Simulation summary

According to HSE06 (with PBE's spin-orbit coupling added), Cu3In3Te4I4 [P-4] (gap: HSE06, wavelength: 589, thickness: 500) has a computed lowest direct gap minus fundamental gap (SOC included) of 0.00 eV.
At the r²SCAN+rVV10 level, Pb2Bi2SiO4(PO4)2 [I212121, no. 24] shows a dn_avg/dP of 11.03 10⁻³ per GPa, a max. stress optical coefficient (SOC) of 4.33 per TPa, a highest AO figure of merit for longitudinal acoustic waves of 5.85 10⁻¹⁵ s³/kg and a maximum Brillouin figure of merit n⁷p²/(ρv) of 184 10⁻⁹ m² s/kg.
At the r2SCAN meta-GGA level, LaZnAsO [R-3m, no. 166] shows a crystallographic density Dx of 6.29 g/cm³, an energy above the convex hull of competing phases of 27 meV per atom and a cohesive energy per atom of 4.84 eV per atom.
Measurements on Cu2Se (F-43m) find a volume of 16.60 Å³/atom (diffraction). At the a learned potential, at 300 K with vibrations, on a structure that the potential relaxed and DFT didn't level, Cu2Se [P43212, no. 96] shows a V(300 K) from an ML potential including phonons of 16.78 Å³/atom.
According to Boltzmann equation in r²SCAN+D4, LuSeCl [Pbcn, no. 60] (temperature: 300) has a Tr(κL)/3 at room temperature from DFT (r2SCAN) and the Boltzmann transport equation of 4.07 W/mK, a lattice thermal conductivity along the least conductive direction at room temperature (BTE, r2SCAN) of 0.35 W/mK, a κL,max/κL,min at room temperature (r2SCAN, BTE) of 17.04, an average frequency-normalised phonon linewidth at room temperature (Boltzmann transport, r2SCAN) of 1.8 % and a Wigner coherence term as a fraction of the total lattice thermal conductivity at room temperature (r2SCAN, Boltzmann transport) of 7 %.
At the DFT (PBEsol) level, Be2ThB2O7 [Pmn21, no. 31] shows an atomic volume of 8.3 Å³/atom.
According to r²SCAN with spin-orbit coupling, Au3GaBi2 [P3m1] has a Fermi-surface-averaged spin splitting in r²SCAN of 185 meV.
In the lab, Bi4Te2S (R-3m) shows a density of 8.44 g/cm³ (joséite-B). According to vdW-DF-cx, Bi4Te2S [R-3m] has a crystallographic density Dx of 8.39 g/cm³, an energy above the convex hull of competing phases of 12 meV per atom and a density of states at the Fermi energy of 0.02 per eV per atom.